Crystal & Space group & System & experimental value & Method & Remark & Result \\
\hline
Ba$_{2}$O$_{7}$Ta$_{2}$ & C2/m & (110)-oriented surface, 12.4-Å-thick slab & - & r2SCAN & - & E$_{vac}$ − E$_{CBM}$ 1.82 eV \\
Ag$_{4}$Zn$_{5}$ & - & (100)-oriented slab, slab thickness ca. 8 Å, Miller indices {110} in the underlying cubic lattice, Cu substitution at the outermost Ag positions & - & PBEsol & - & nearest-neighbor distance averaged over all atoms 2.615 Å; thickness t measured between outermost atomic centres 6.488 Å; substituent–host NN distance in the slab 2.623 Å \\
Hg3Zn3S4Te2 & Cm & - & - & HSE06 & - & formation enthalpy -0.46 eV atom⁻¹ \\
C$_{6}$NbTa$_{2}$W$_{3}$ & Cm & - & - & r2SCAN & - & cell parameter a 5.963 Å; lattice parameter b 5.719 Å; cell parameter along the c axis 7.869 Å \\
P$_{4}$Zr$_{7}$ & P$\bar{1}$ & - & - & HSE06 & - & density of states N(E) averaged over approximately E$_{F}$ ± 0.4 eV 0.466 states/eV per atom \\
LaSi$_{2}$SrZn$_{2}$ & P$\bar{3}$m1 & (11$\bar{2}$0)-oriented surface, 4.2-Å-thick slab & - & HISS & - & calculated bandgap energy 0.00 eV \\
AgAlTe$_{2}$ & I$\bar{4}$2d & hafnium on the aluminum site, site fraction 1/10 & undoped AgAlTe2 (I-42d): band gap 2.35 eV & HSE06 & - & calculated maximum gap around the Fermi energy 1.223 eV; calculated HOMO-LUMO gap 0.846 eV; net spin magnetisation per cell 1 μ_B; largest atomic spin magnetic moment 0.572 μ_B \\
Ag$_{7}$Au$_{2}$ & P$\bar{3}$1m & nickel on the gold site, dopant: Ni, 25% & - & LDA & - & density of states N(E) averaged over approximately E$_{F}$ ± 0.4 eV 0.377 states/eV per atom \\
AcHO$_{2}$ & P2$_{1}$/m & - & - & BEEF-vdW & without LO-TO splitting & highest-frequency Γ mode without LO–TO splitting 3776 cm^-1 \\
Ba2NiCu & R3m & (11-20) surface, 4.3 Å film & - & LDA & doubtful: it includes the strain energy of another functional's geometry & specific surface energy 0.84 J/m^2 \\
Ni3V2O8 & Cmce & Ga substituting for V, 1 in 4 & undoped Ni3V2O8 (Kagome staircase, Cmce): band gap 2.29 eV (single crystal, 300 K, optical absorption) & HSE06 & - & calculated maximum gap around the Fermi energy 0.966 eV; calculated HOMO-LUMO gap 0.741 eV; net spin magnetisation per cell 10 μ_B; largest atomic spin magnetic moment 1.691 μ_B \\
Cd$_{2}$S$_{2}$Se$_{3}$Zn$_{3}$ & Cm & - & - & HSE06 & - & calculated bandgap energy 1.82 eV \\
Y2Ga6As7N & Amm2 & - & - & r2SCAN & - & average distance from As to its 3 nearest neighbors 2.569 Å \\
Au$_{3}$BiIn$_{4}$Sn & P3m1 & lead on the indium site (site 2 of 4), site fraction 1/16 & - & PBEsol & - & ΔE$_{sub}$ 0.32 eV \\
Ge$_{6}$NbTi$_{2}$ & C222 & (001)-oriented surface, 13.5-Å-thick slab & - & r2SCAN & - & work function Φ 4.16 eV \\
Al$_{4}$CoIr$_{2}$Ni & C2/m & - & - & PBEsol & - & cell volume per atom 12.6 Å^3/atom \\